Calculated properties

- YNbO4 (P21): r2SCAN meta-GGA calculated E_g 3.24 eV [expt.: YNbO4 (monoclinic fergusonite, C2/c): band gap 4.55 eV (powder, UV-vis diffuse reflectance)]
- tetragonal TiCuTlN2 (P-4m2, #115): DFT-LDA calculated E_g 0.00 eV